Crystal; Symmetry; Case; expt.; Theory; Remark; Result
Tl5HgNb2S8; C2; middle pair; -; DFT (LDA); doubtful: it includes the strain energy of another functional's geometry; defect pairing energy (negative when pairing is favourable) -0.732 eV
Lu4Sc2Zn5Si; Cm; -; -; MACE-MPA-0 (machine-learned potential); -; "v_t (polycrystal) 2.052 km s⁻¹; elastic-constant Debye temperature T_D 250.5 K"
VTiNb2S5O3; #8; -; -; MS0; -; calculated VBM–CBM gap 0.00 eV
SnVMo2S8; #156; -; -; rVV10; -; "mean density of states in a window of roughly ±0.4 eV centred on E_F 0.204 states/eV per atom; spin polarization near E_F -25.27 %; highest spin moment of any atom 0.803 μB"
CsIF (001); #139; 10.5 Å film; -; EV93; -; calculated VBM–CBM gap 0.00 eV
1T-SnSe2; -; Zn substituting for Sn, 1 in 9; undoped SnSe2 (1T layered hexagonal (trigonal), P-3m1): band gap = 1.21 eV (77.6 K, scanning tunneling spectroscopy); OFR2; -; "calculated maximum gap around the Fermi energy 0.526 eV; calculated E_LUMO − E_HOMO 0.000 eV"
Na2KP (110); #225; 7.6 Å film; -; LAK; -; calculated VBM–CBM gap 0.47 eV
TiZrTe3 (010); #11; 3.8 Å film; -; r²SCAN+D3(BJ)-ATM; -; VBM depth below vacuum 4.74 eV
Zr4ScN; #2; -; -; optPBE-vdW; -; mean density of states in a window of roughly ±0.4 eV centred on E_F 1.000 states/eV per atom
CdCu2GeSTe3; #8; -; -; hybrid DFT (HSE06); -; calculated E_LUMO − E_HOMO 0.843 eV
ordered Cd0.25Hg0.75S0.25Te0.75; #38; -; -; PBEsol0; doubtful; "calculated maximum gap around the Fermi energy 0.626 eV; calculated E_LUMO − E_HOMO 0.626 eV"
δ-Pd2Al3; P-3m1; -; -; AM05; -; mean density of states in a window of roughly ±0.4 eV centred on E_F 0.242 states/eV per atom
Zr4Co7Ge6; Im-3m; neutral Co-on-Zr antisite, 34-atom cell, from the pure elements; -; DFT (r2SCAN); -; energy of formation 3.12 eV
Zn6Ag5La3; #12; neutral vacancy on the Zn sublattice (8-fold site), 28-atom cell; -; DFT (r2SCAN); -; "mean radial displacement of the defect's first coordination shell (positive outward) 0.006 angstrom; largest displacement of a host atom 0.115 angstrom"
ordered BeSe0.5Te0.5; #122; P substituting for Te, 1 in 16; -; DFT (r2SCAN); -; "a-axis lattice constant 5.388 angstrom; cell parameter along the c axis 10.78 angstrom; average distance from the dopant site to its 4 nearest neighbors 2.151 angstrom; atomic volume change ΔΩ/Ω_0 -1.234 %"
HgPt; #123; -; -; DFT (PBEsol); -; ΔH_f -0.04 eV/atom
Pt2Mo; -; (001)-oriented film, about 12 Å thick, with Ni for the outermost Pt; -; WC; -; calculated VBM–CBM gap 0.00 eV
Ga5InSe5S; #8; free-standing 2D crystal, 1 layer; -; DFT (LDA); -; calculated VBM–CBM gap 1.74 eV
PtCu3; Pm-3m; -; a = 3.717 Å (cubic); DFT (r2SCAN); -; "a-axis lattice constant 3.688 angstrom; calculated density 12.77 g/cc; mean distance to the closest neighbouring atom 2.608 angstrom; minimum distance between any two atoms 2.608 angstrom"
SnAl3Hf12; #123; neutral Sn antisite on the Al site (site 2 of 2), 32-atom cell, from the pure elements; -; DFT (PBEsol); -; energy of formation -0.12 eV
CaCuSn; P-62m; (10-10) surface, 6.4 Å film; -; optB88-vdW; -; work function Φ 2.33 eV
CaTi2O4; Cmcm; Na substituting for Ti, 25% Na; -; DFT (r2SCAN); -; mean density of states in a window of roughly ±0.4 eV centred on E_F 0.063 states/eV per atom
Sc3Co2RhPt6; C2/m; -; -; HISS; doubtful; atomic volume 15.3 A^3/atom
AgPt2B (100); #11; 11.2 Å film; -; hybrid DFT (HSE06); -; work function Φ 4.98 eV